DFT results

Compound	Symmetry	Case	Functional	Remark	Result	measured
CsCl-type CoSi	Pm-3m, No. 221	-	DFT (r2SCAN)	without LO-TO splitting	top optical phonon 294 cm⁻¹	CoSi (P213): highest zone-centre phonon = 420 cm⁻¹ (single crystal, infrared reflectivity)
double perovskite MgLa2ZrO6	-	under uniaxial strain of +0.75% in the [100] direction	MACE-MPA-0 (machine-learned potential)	-	energy relative to the unstrained cell 0.447 meV/atom; uniaxial stress, positive in tension 1.411 GPa	-
tetragonal WO3	P4/ncc, No. 130	-	DFT (r2SCAN)	doubtful	mean distance to the nearest neighbour 1.817 Å; shortest distance from W to another atom 1.739 Å	-
Ni6AuHg intermetallic	P-6m2, No. 187	+0.75% equibiaxial strain in (11-20)	DFT (PBEsol)	-	lattice constant a 5.219 Å; lattice constant c 4.247 Å; density 12.52 g/cm³; mean distance to the nearest neighbour 2.493 Å; shortest distance from Ni to its first shell of neighbours 2.432 Å; longest distance from Ni to its first shell of neighbours 2.787 Å	-
Li2AgF3 (lithium silver fluoride)	P-3m1, No. 164	-	DFT (PBE)	-	lattice constant a 2.966 Å; lattice constant c 8.216 Å; density 4.742 g/cm³; mean distance to the nearest neighbour 2.124 Å; shortest distance from Ag to another atom 2.509 Å	-
InGa2P3	I-4m2	-	DFT (PBEsol)	without LO-TO splitting	top optical phonon 357 cm⁻¹	-
4H diamond (C)	P63/mmc	-	TPSS	-	volume 6 Å³ per atom	C (Fd-3m): volume = 5.67 Å³/atom (303 K, diffraction)
In2AsSb	P-4m2, No. 115	-2.25% equibiaxial strain in (100)	DFT-LDA	-	energy relative to the unstrained cell 9.581 meV/atom; mean in-plane stress, positive in tension -2.274 GPa	-
4H-ZnS	-	+1.6% biaxial strain parallel to (0001), zero out-of-plane strain	HSE06@PBE	-	calculated smallest direct gap 3.003 eV	unstrained ZnS (4H, P63mc): band gap = 3.85 eV
ZrHfO4	P-4m2	at 12 GPa	DFT-LDA	-	hole mass (harmonic mean over directions) 1.127 m_e	-
BaSr2Zr3O9 (barium strontium zirconium oxide)	P-3m1, No. 164	-	rigid-ion Morse (force field)	-	shear modulus (Hill average) 101.5 GPa; Young's modulus (Hill average) 256.4 GPa; elastic constant C11 309.4 GPa; elastic constant C12 103.7 GPa; elastic constant C13 130.6 GPa; elastic constant C33 280.9 GPa	-
Al4AsSb3	I-42m, No. 121	-2.4% equibiaxial strain in (001)	DFT (PBEsol)	-	mean electron mass 0.32 electron masses	-
calcite-type ZnCO3	-	+1.5% biaxial strain parallel to (0001), zero out-of-plane strain	MACE-MPA-0 (machine-learned potential)	-	energy relative to the unstrained cell 4.156 meV/atom; mean in-plane stress, positive in tension 4.355 GPa	-
Sr2BiTaO6 (strontium bismuth tantalum oxide)	P4/mmm, No. 123	-	SevenNet-l3i5 (machine-learned potential)	-	volume 16 Å³ per atom	-
CoFe3 intermetallic	P4/mmm, No. 123	-1.5% equibiaxial strain in (001)	EAM (force field)	-	energy relative to the unstrained cell 2.747 meV/atom; mean in-plane stress, positive in tension -2.483 GPa	-
YTaO4 (yttrium tantalum oxide)	P-4m2, No. 115	-	HSE06@PBE	-	calculated band gap 4.4 eV	YTaO4 (P2/c): optical gap = 5.1 eV (at an unstated temperature, from absorption and luminescence, on a powder)